{"formula": "Sc4PtCo2Ga", "sg": "R-3m", "xc": "r²SCAN", "ρ [g/cm³]": 6.848, "average nearest-neighbor distance [angstrom]": 2.793, "lattice parameter a [angstrom]": 4.580, "c [angstrom]": 22.52, "Co-site bond length averaged over the 14 nearest neighbours [angstrom]": 2.995}
{"formula": "Nb₃S₂Te₄", "sg": "No. 156", "case": "at p = 4.5 GPa", "xc": "HSE06+D3(BJ)", "computed band gap [eV]": 0.00}
{"formula": "TiPdGe", "sg": "Pnma", "xc": "OFR2", "computed band gap [eV]": 0.00}
{"formula": "CH4As2Te", "sg": "P21/c", "xc": "rVV10", "B_0 [GPa]": 8}
{"formula": "boron nitride", "sg": "No. 216", "case": "+2.4% shear deformation between [110] and [001]", "expt.": "unstrained BN (cubic, F-43m): band gap 6.36 eV (indirect)", "xc": "GFN1-xTB (tight binding)", "computed band gap [eV]": 9.40}
{"formula": "ZrTi₂VC₄", "sg": "No. 12", "case": "biaxially strained by -2.4% in the (001) plane", "xc": "r²SCAN", "lattice parameter a [angstrom]": 10.03, "unit cell dimension b [angstrom]": 3.034, "c [angstrom]": 5.457, "ρ [g/cm³]": 5.801, "average nearest-neighbor distance [angstrom]": 2.125, "shortest center-to-vertex distance in the C coordination polyhedron [angstrom]": 2.107}
{"formula": "AgCr4MnSe8", "sg": "F-43m", "xc": "r²SCAN", "computed band gap [eV]": 0.00}
{"formula": "SrMnWO₆", "sg": "No. 149", "xc": "r²SCAN", "m_h* (harmonic average over directions) [m_0]": 1.871, "Voigt–Reuss–Hill shear modulus [GPa]": 49.74, "aggregate Young's modulus Y (VRH) [GPa]": 129.7, "second-order elastic constant C11 [GPa]": 243.5, "second-order elastic constant C12 [GPa]": 111.0, "second-order elastic constant C13 [GPa]": 62.48}
{"formula": "Y₄TiSb₅", "sg": "No. 87", "xc": "r²SCAN", "ρ [g/cm³]": 5.966, "average nearest-neighbor distance [angstrom]": 2.958, "lattice parameter a [angstrom]": 9.601, "c [angstrom]": 6.113, "Ti-site bond length averaged over the 6 nearest neighbours [angstrom]": 2.939}
{"formula": "VPb", "sg": "No. 198", "xc": "PET-OMat-S (machine-learned potential)", "formation energy per atom [eV per atom]": 0.57}
{"formula": "Y₃PdIn₅", "sg": "No. 189", "case": "under uniaxial strain of +0.75% in the [11̄00] direction", "xc": "PET-MAD-S 1.6 (machine-learned potential)", "cell volume per atom [Å³ per atom]": 24.2}
{"formula": "Ge₂SeTe", "sg": "No. 31", "xc": "rev-vdW-DF2", "formation energy per atom [eV per atom]": -0.15}
{"formula": "iron(III) antimonate", "sg": "No. 109", "case": "+2.4% (001) biaxial strain, out-of-plane dimension fixed", "xc": "PBEsol+DMFT", "computed band gap [eV]": 1.74}
{"formula": "Ti₅Al₁₁", "sg": "No. 99", "case": "uniaxial strain ∥ [110]: +3.6%, transverse dimensions constant", "xc": "HSE", "electronic density of states near the Fermi level (within about 0.4 eV) [states/eV per atom]": 0.318}
{"formula": "orthorhombic magnesium silicon nitride", "sg": "No. 33", "case": "at p = 6 GPa", "expt.": "MgSiN2 (wurtzite-type superstructure, orthorhombic, Pna21) at ambient pressure: band gap 5.6 eV (powder, X-ray absorption and emission spectroscopy)", "xc": "MN15", "computed band gap [eV]": 7.58}
{"formula": "V₅Ge", "sg": "No. 65", "case": "biaxially strained by +0.75% in the (100) plane", "xc": "GGA-PBEsol", "electronic density of states near the Fermi level (within about 0.2 eV) [states/eV per atom]": 0.938, "energy difference ΔE with respect to the unstrained lattice [meV per atom]": 1.203, "average in-plane stress (tensile positive) [GPa]": 1.910}
{"formula": "Sr₂Au₂InGa₅", "sg": "No. 5", "xc": "PET-OMat-S (machine-learned potential)", "formation energy per atom [eV per atom]": -0.52}
{"formula": "MnAgIn2Te4", "sg": "I-42m", "case": "+3% biaxial strain in the (001) plane", "xc": "HSE", "computed band gap [eV]": 0.00}
{"formula": "SrPdPb₃", "sg": "No. 107", "xc": "HSE12", "remark": "without LO-TO splitting", "maximum zone-center phonon frequency (no LO-TO splitting) [cm⁻¹]": 156}
{"formula": "SrMg₂Cu₂", "sg": "No. 139", "xc": "GGA-PBEsol", "lowest zone-center optical phonon frequency (negative if imaginary) [cm⁻¹]": 107.9}
{"formula": "AlB₄P₅", "sg": "No. 44", "xc": "GGA-PBEsol", "cell volume per atom [Å³ per atom]": 13.1}
{"formula": "La4Al2O", "sg": "I4/mmm", "xc": "r²SCAN", "electronic density of states near the Fermi level (within about 0.2 eV) [states/eV per atom]": 0.687}
{"formula": "AlB2-type BaGa2", "sg": "P6/mmm", "xc": "MGGAC", "electronic density of states near the Fermi level (within about 0.2 eV) [states/eV per atom]": 0.525, "mean carrier speed at the Fermi energy [10⁵ m/s]": 3.154}
{"formula": "fluorite-type nickel disilicide", "xc": "GGA-PBEsol", "lowest zone-center optical phonon frequency (negative if imaginary) [cm⁻¹]": 310.6}